Computed values

With DFT (r2SCAN), we obtain for zinc selenide (remark: of the electrons alone, at long wavelengths) an index of refraction of 2.51. In the lab, it shows a refractive index of 2.4 (mean value).
With HSEsol, we obtain for terbium manganite (Pnma) (remark: of the electrons alone, at long wavelengths) an index of refraction of 2.21 and an optical birefringence of 0.0766.
With PBEsol+U, we obtain for cadmium chromium sulfide thiospinel (remark: of the electrons alone, at long wavelengths, on the crystal relaxed again in that) an index of refraction of 2.98. As measured, it has a refractive index of 3.57 (polycrystal, at 633 nm, hot-pressed).
With PBE+U, we obtain for wolframite-type magnesium molybdate (remark: of the electrons alone, at long wavelengths) an index of refraction of 2.17 and an optical birefringence of 0.278. Measurements on MgMoO4 (C2/m) find a refractive index of 1.82 (powder, at 589 nm, least principal value, grain immersion in white light).